perovskite potassium trifluoronickelate in Pm-3m was studied in PBE+D3, where its elastic constant C33 equals 150 GPa, its elastic constant C44 equals 34.3 GPa and its elastic constant C66 equals 34.3 GPa.
Within r2SCAN+rVV10, C14 Cr2Ti in P63/mmc is found to have an elastic constant C33 of 314 GPa, an elastic constant C44 of 59.5 GPa and an elastic constant C66 of 94.1 GPa.
Within BEEF-vdW, cubic calcium difluoride is found to have an elastic constant C33 of 145 GPa, an elastic constant C44 of 25.7 GPa and an elastic constant C66 of 25.7 GPa. In the lab, CaF2 (Fm-3m) shows a C44 of 33.9 GPa (293 K) and a C66 of 33.8 GPa (fluorite, single crystal).
cubic strontium difluoride was studied in DFT (LDA), where its elastic constant C33 equals 140 GPa, its elastic constant C44 equals 35.9 GPa and its elastic constant C66 equals 35.9 GPa. In the lab, SrF2 (Fm-3m) shows a C44 of 31 GPa (single crystal).
Ni2SiO4 in Fd-3m was studied in r2SCAN0, where its elastic constant C33 equals 400 GPa, its elastic constant C44 equals 119 GPa and its elastic constant C66 equals 119 GPa. When it is measured, the C44 is 106 GPa (single crystal, 293 K, Brillouin spectroscopy).
rock salt europium(II) oxide was studied in optB88-vdW, where its elastic constant C33 equals 220 GPa, its elastic constant C44 equals 55.0 GPa and its elastic constant C66 equals 55.0 GPa. Experiment gives it a C44 of 54 GPa (ultrasonic velocity).
Within DFT-PBEsol, CrOCl in Pmmn is found to have an elastic constant C33 of 5.1 GPa, an elastic constant C44 of 2.0 GPa and an elastic constant C66 of 38.6 GPa.
chalcopyrite zinc tin diphosphide was studied in SCAN, where its elastic constant C33 equals 116 GPa, its elastic constant C44 equals 56.8 GPa and its elastic constant C66 equals 56.4 GPa.
Within RPBE, wurtzite AlN in P63mc is found to have an elastic constant C33 of 342 GPa, an elastic constant C44 of 110 GPa and an elastic constant C66 of 121 GPa. Measurements on it find a C33 of 389 GPa, a C44 of 118 GPa and a C66 of 135 GPa (wurtzite, 300 K).
Within AM05, stibnite antimony(III) sulfide is found to have an elastic constant C33 of 43.6 GPa, an elastic constant C44 of 27.2 GPa and an elastic constant C66 of 4.7 GPa.
Within optB86b-vdW, uvarovite (Cr2Ca3Si3O12) is found to have an elastic constant C33 of 293 GPa, an elastic constant C44 of 79.7 GPa and an elastic constant C66 of 79.7 GPa. In experiments on Cr2Ca3Si3O12 (Ia-3d), the C44 is 84 GPa (uvarovite, garnet, single crystal, 298 K).
CaTi2O4-type magnesium chromite was studied in r2SCAN+D3, where its elastic constant C33 equals 395 GPa, its elastic constant C44 equals 135 GPa and its elastic constant C66 equals 138 GPa.
C15 Al2Gd was studied in B3LYP, where its elastic constant C33 equals 160 GPa, its elastic constant C44 equals 50.6 GPa and its elastic constant C66 equals 50.6 GPa. Experiment gives Al2Gd (Fd-3m) a C44 of 64.61 GPa (4 K, measured elastic constants).
Within BLYP, B1 strontium monoselenide is found to have an elastic constant C33 of 81.9 GPa, an elastic constant C44 of 21.9 GPa and an elastic constant C66 of 21.9 GPa.
Within PBE0, rhombohedral lanthanum aluminum oxide in R-3c is found to have an elastic constant C33 of 399 GPa, an elastic constant C44 of 123 GPa and an elastic constant C66 of 105 GPa. When LaAlO3 (R-3c) is measured, the C33 is 411 GPa (Brillouin scattering and ultrasound), the C44 is 121 GPa (Brillouin scattering and ultrasound) and the C66 is 93 GPa (Brillouin scattering and ultrasound).
half-Heusler ZrCoSb in F-43m was studied in DFT-PBEsol, where its elastic constant C33 equals 294 GPa, its elastic constant C44 equals 73.0 GPa and its elastic constant C66 equals 73.0 GPa.